CaAu2O4 in I41/a / r2SCAN+D3(BJ) / calculated minimum vertical band gap: 2.078 eV
Ag1 In1 Se4 Zn2 in I-42m, No. 121, constrained to the AgZn2InS4 lattice / hybrid DFT (HSE06) / calculated minimum vertical band gap: 1.893 eV
Ca3 S1 Se2 in Immm, No. 71 / evGW0@PBEsol / calculated minimum vertical band gap: 4.487 eV
Mg3Cd3Se5Te in P3m1, -2.4% uniaxial strain along [0001] / DD-RSH-CAM / calculated minimum vertical band gap: 2.002 eV
Ba1 Br1 Te1 in Immm, No. 71 / DFT (PBEsol) / calculated minimum vertical band gap: 0.768 eV
Cd1 K4 P2 in R-3m, No. 166 / GW (G₀W₀@PBEsol) / calculated minimum vertical band gap: 1.870 eV
Al1 Ga2 In1 P4 in P-42m, No. 111 / PBEsol+D3(BJ) / calculated minimum vertical band gap: 1.431 eV
Ag1 As1 Na2 in Cmcm, No. 63, constrained to the Na2AgSb lattice / evGW0@r2SCAN / calculated minimum vertical band gap: 1.179 eV
Cd1 Li2 O4 Pb1 in I-42m, No. 121 / DFT (r2SCAN) / calculated minimum vertical band gap: 1.191 eV
Sb2SnSe5 in P1, -2.4% biaxial strain in the (001) plane, other dimensions held / HISS / calculated minimum vertical band gap: 2.513 eV
As4 Se5 in P2_1/m, No. 11, constrained to the As4S5 lattice / rVV10 / calculated minimum vertical band gap: 0.812 eV
Al2 In1 Li3 S6 in I-4, No. 82 / hybrid DFT (HSE06) / calculated minimum vertical band gap: 4.261 eV
LaGeN2F in Cmcm, -2.4% uniaxial strain along [100], other dimensions held / DD-RSH-CAM / calculated minimum vertical band gap: 3.351 eV
Al1 B1 Ga1 P3 in P3m1, No. 156, +1.5% (0001) biaxial strain / DSH / calculated minimum vertical band gap: 1.745 eV
vacancy-ordered double perovskite Rb2SnCl6 in Fm-3m, +1% uniaxial strain along [001] / RS-DDH / calculated minimum vertical band gap: 5.467 eV [experimental value: unstrained Rb2SnCl6 (Fm-3m): optical gap = 4.42 eV (powder, diffuse reflectance)]
Al4 As3 Ga2 Sb3 in Pmm2, No. 25 / DD-RSH-CAM / calculated minimum vertical band gap: 1.439 eV
Cd1 Hg1 Mg1 S3 in P3m1, No. 156 / WC / calculated minimum vertical band gap: 0.716 eV
Ba2 Bi2 O5 in P2_1/c, No. 14 / DSH / calculated minimum vertical band gap: 3.904 eV
CuAlTe2 in Pm, at 1.5 GPa / PBEsol+D3(BJ) / calculated minimum vertical band gap: 0.601 eV [experimental value: CuAlTe2 (I-42d) at ambient pressure: band gap = 2.06 eV]
Br2 Cl2 Pt1 in P2/m, No. 10 / r2SCAN+D3(BJ) (remark: doubtful) / calculated minimum vertical band gap: 0.998 eV
Hg1 Mg2 S5 Zn2 in I-4m2, No. 119, under an applied pressure of 1.5 GPa / HSEsol / calculated minimum vertical band gap: 2.523 eV
Hf1 O4 Sn1 in Cmmm, No. 65 / DD-r2SCANH / calculated minimum vertical band gap: 5.042 eV
As2 La1 Li3 in P-3m1, No. 164, constrained to the Li3LaSb2 lattice / mBJ / calculated minimum vertical band gap: 1.546 eV
Mg6 Se1 Te5 in R3, No. 146 / hybrid DFT (HSE06) / calculated minimum vertical band gap: 3.131 eV / m_h* (harmonic average over directions): 0.501 mₑ